First-principles data

monoclinic YGaO₃ (space group C2/c, no. 15), Cl(O) (site 1 of 3), on 1 of 24 sublattice sites
functional: TM
M_tot per cell: 1 μB
highest spin moment of any atom: 0.181 μB

hexagonal Pt₃Ni (space group P6̄m2, no. 187), V(Pt) (q = 0) (next to 3 Ni and 9 Pt), in the platinum-rich limit, using a cell of 36 atoms
functional: HSE06 hybrid DFT
remark: doubtful: it includes the strain energy of another functional's geometry
formation enthalpy: 1.2 eV

orthorhombic Mg₅BeNiO₈ (space group Immm, no. 71)
functional: MACE-MPA-0+D3(BJ) (machine-learned potential)
volume: 9 A^3/atom

tetragonal Y₂ScRh₃ (space group P4/mmm, no. 123), Cd(Sc), on 1 of 4 sublattice sites
functional: r2SCAN meta-GGA
density of states N(E) averaged over approximately E_F ± 0.4 eV: 0.406 states/eV per atom

trigonal Sn₂NiF₆ (space group P3̄, no. 147)
functional: r2SCAN+rVV10
a: 5.801 angstrom
c-axis length: 4.267 angstrom
calculated density: 5.476 g/cm³
average nearest-neighbour interatomic distance: 2.079 angstrom
mean spacing of neighbouring layers: 4.267 angstrom

monoclinic Hf₂ZrSnS₈ (space group C2/m, no. 12)
functional: rVV10
remark: without LO-TO splitting
highest optical phonon frequency at Γ: 320 cm⁻¹

zinc silicate-II
functional: HSE06 hybrid DFT
a: 7.039 angstrom
c-axis length: 6.474 angstrom
calculated density: 4.614 g/cm³
average nearest-neighbour interatomic distance: 1.732 angstrom
mean Si–neighbor distance (4 nearest neighbors): 1.636 angstrom
experiment: a = 7.007, c = 6.464 Å (diffraction structure refinement); Zn2SiO4 (willemite, R-3): density = 4 g/cm³

Y6ZnTe3S2 (space group C2/m), Cl substituting for S, 1 in 6
functional: r2SCAN+SOC
remark: doubtful: it includes the strain energy of another functional's geometry
substitutional energy: 1.5 eV

cubic Nb₃CrC₄ (space group Pm3̄m, no. 221)
functional: MACE-MPA-0 (machine-learned potential)
volume: 11 A^3/atom

EuPd3, (111) film, about 7 Å thick, with La for the outermost Eu
functional: r2SCAN meta-GGA
work function φ: 3.5 eV

monoclinic Y₂AlN₃ (space group C2/m, no. 12)
functional: evGW0@r2SCAN
calculated bandgap: 1.3 eV

tetragonal BaGa₃Al (space group I4mm, no. 107)
functional: N12
remark: doubtful: it includes the strain energy of another functional's geometry
ΔE_f: -0.4 eV per atom

tetragonal Pt₄AgTe₈ (space group I4̄m2, no. 119), Cl(Te) (4-fold site), on 1 of 16 sublattice sites
functional: DFT (PBEsol)
density of states N(E) averaged over approximately E_F ± 0.4 eV: 0.392 states/eV per atom

tetragonal Sr₂AuCu₃Sn₄ (space group P4̄m2, no. 115)
functional: r2SCAN meta-GGA
a: 4.594 angstrom
c-axis length: 10.81 angstrom

orthorhombic V₁₂Al₃Ge (space group Pmmm, no. 47)
functional: r2SCAN-L
density of states N(E) averaged over approximately E_F ± 0.4 eV: 1.346 states/eV per atom

hexagonal MgPdGa (101̄0) surface (space group P6̄2m, no. 189), slab thickness = 14.9 Å
functional: SOGGA
density of states N(E) averaged over approximately E_F ± 0.2 eV: 0.363 states/eV per atom

monoclinic ZrTi₂SnS₈ (space group P2/m, no. 10), Sb(Sn), on 1 of 4 sublattice sites
functional: PET-OMat-S+D3(BJ) (machine-learned potential)
substitutional energy: 0.7 eV

WMoSSe3 (space group P21/m), sheet, 4 layers
functional: r2SCAN+D3(BJ)-ATM
cleaving energy: 0.3 J/m2

V6MnIn (space group Pm-3), neutral Mn vacancy, 32-atom cell, from the pure elements
functional: DFT (PBEsol)
formation enthalpy: 3.6 eV

tetragonal Ti₈Si (100) surface (space group I4/mmm, no. 139), slab thickness = 8.6 Å
functional: WC
density of states N(E) averaged over approximately E_F ± 0.2 eV: 1.311 states/eV per atom

PtPdNi3 (space group C2/m), neutral Ni vacancy (next to 7 Ni, 2 Pd and 3 Pt), 30-atom cell
functional: r2SCAN+rVV10
density of states N(E) averaged over approximately E_F ± 0.4 eV: 1.029 states/eV per atom
spin polarization P close to the Fermi level: -64.45 %
M_tot per cell: 18.03 μB
highest spin moment of any atom: 0.965 μB

monoclinic BeZn₂Te₂Se (space group Cm, no. 8)
functional: DFT (PBEsol)
aggregate compressional wave velocity V_P: 4.195 km s⁻¹
transverse wave speed c_T in a polycrystalline solid: 2.308 km s⁻¹
Debye temperature from elastic wave velocities: 265.1 K

hexagonal Ti₃Sn, Bi(Sn), on 1 of 6 sublattice sites
functional: r2SCAN+SOC
substitutional energy: 0.9 eV

orthorhombic Y₂ScAu (100) surface (space group Imm2, no. 44), slab thickness = 7.1 Å
functional: PBEsol+SOC
density of states N(E) averaged over approximately E_F ± 0.2 eV: 1.156 states/eV per atom

monoclinic CaVAs₂O₈ (100) surface (space group C2/m, no. 12), slab thickness = 4.0 Å
functional: r2SCAN meta-GGA
highest spin moment of any atom: 0.108 μB

monoclinic Ti₂Pt₆Cu₃Ag (space group Cm, no. 8)
functional: rVV10
density of states N(E) averaged over approximately E_F ± 0.4 eV: 0.431 states/eV per atom

orthorhombic Mg₂LaNbN₄ (space group Pmn2₁, no. 31), Ce(La), on 1 of 4 sublattice sites
functional: TM
M_tot per cell: 0.926 μB
highest spin moment of any atom: 0.859 μB

Mn₂ZrGe₂, thin (100)-oriented layer, thickness ≈ 8 Å, indices referred to the ordered cell, Ni substituted for the outermost Mn
functional: PBEsol+DMFT
maximum PM-phase persistent d-shell moment: 2.083 μB
max. instantaneous d moment: 2.713 μB

tetragonal Ta₃W₂Ru (101) surface (space group P4/mmm, no. 123), slab thickness = 12.1 Å
functional: DFT (PBEsol)
surface energy σ: 3.5 J/m2

tetragonal MgIn₂ (space group I4/mmm, no. 139)
functional: DFT-LDA
density of states N(E) averaged over approximately E_F ± 0.4 eV: 0.425 states/eV per atom

tetragonal Cs₂PdI₂Cl₄ (100) surface (space group I4/mmm, no. 139), slab thickness = 16.1 Å
functional: HISS
conduction band minimum below the vacuum level: 5.1 eV

rhombohedral ordered Mg₀.₅Cd₀.₅S₀.₇₅Te₀.₂₅ (112̄0) surface (space group R3m, no. 160), slab thickness = 8.4 Å
functional: r2SCAN meta-GGA
conduction band minimum below the vacuum level: 3.8 eV